Simulation summary

(11-20)-oriented trigonal TlCdSbCl6 surface in P312, no. 149, 10.2 Å slab / HSE06 / calculated direct band gap: 4.339 eV
monoclinic ordered PbS0.2Se0.4Te0.4 in C2/m, no. 12 / HSE06 / calculated direct band gap: 0.856 eV / directional harmonic mean hole mass ⟨1/m_h*⟩⁻¹: 0.156 m_0
(11-20)-oriented rhombohedral ordered Cd0.5Zn0.5S0.75Se0.25 surface in R3m, no. 160, 4.0 Å slab / r²SCAN+D4 / calculated direct band gap: 2.662 eV
monoclinic ordered Sn0.5Ge0.5S0.5Se0.5 in P21/m, no. 11, 2D sheet, N = 2 layers / HSE06@PBE / calculated direct band gap: 1.622 eV
(010)-oriented orthorhombic Ca2CdAsBi surface in Cmc21, no. 36, 8.1 Å slab / HSE06 / calculated direct band gap: 1.057 eV
(110)-oriented post-perovskite magnesium metagermanate surface, 5.4 Å slab / PBEsol / calculated direct band gap: 2.197 eV; vs measured: bulk MgGeO3 (Pbca): optical gap = 5.68 eV (polycrystal, 295 K, diffuse reflectance)
(001)-oriented pseudobrookite Sc2TiO5 surface, 15.0 Å slab / HSE06 / calculated direct band gap: 4.989 eV
(010)-oriented orthorhombic ordered CdS0.6Se0.2Te0.2 surface in Imm2, no. 44, 6.4 Å slab / HISS / calculated direct band gap: 2.223 eV
Cs2GeI4 in I4/mmm, (100) surface, 14.5 Å film / HSEsol / calculated direct band gap: 1.498 eV
LiNbO2 in R3m, (11-20) surface, 8.7 Å film / PBEsol / calculated direct band gap: 0.270 eV
(100)-oriented TlSe-type In0.5Ga0.5Te surface, 16.5 Å slab / HSE06 / calculated direct band gap: 0.532 eV
(010)-oriented orthorhombic Al2BAs3 surface in Imm2, no. 44, 11.4 Å slab / WC / calculated direct band gap: 0.783 eV
SrSbAsO6 in P312, (11-20) surface, 7.7 Å film / HSE06 / calculated direct band gap: 4.122 eV
(11-20)-oriented hexagonal RbCaCO3F surface in P-6m2, no. 187, 10.2 Å slab / HSE06 / calculated direct band gap: 5.431 eV
(100)-oriented tetragonal CdZn2O3 surface in I-4m2, no. 119, 9.9 Å slab / HSE06 / calculated direct band gap: 1.990 eV
(101)-oriented tetragonal BaAlGeF surface in P4/nmm, no. 129, 11.6 Å slab / r2SCAN (remark: doubtful: the gap is so narrow that the bands may be crossed or inverted) / calculated direct band gap: 0.023 eV
(110)-oriented orthorhombic CsRbTe3 surface in Cmc21, no. 36, 6.8 Å slab / HSE12 / calculated direct band gap: 2.210 eV
(101)-oriented cristobalite silica surface in P41212, no. 92, 4.1 Å slab / r2SCAN / calculated direct band gap: 6.406 eV; vs measured: bulk SiO2 (P42/mnm): optical gap = 8.75 eV (single crystal, 290 K, optical absorption threshold)
SrAg2GeS4 in Pmn21, (010) surface, 13.0 Å film / HSE06 / calculated direct band gap: 2.790 eV
(010)-oriented orthorhombic SrSn2Se3 surface in Pmc21, no. 26, 11.0 Å slab / HISS / calculated direct band gap: 1.857 eV
Ra2AsI in R-3m, (11-20) surface, 9.8 Å film / HISS / calculated direct band gap: 1.484 eV
Ag4TeO5 in I4/m, (001) surface, 5.9 Å film / HSE06 / calculated direct band gap: 1.297 eV
(100)-oriented monoclinic YAgS2 surface in C2, no. 5, 16.6 Å slab / PBEsol / calculated direct band gap: 1.235 eV
monoclinic Y3Sc2InN6 in C2/m, no. 12 / HSE06 / calculated direct band gap: 1.711 eV / directional harmonic mean hole mass ⟨1/m_h*⟩⁻¹: 0.466 m_0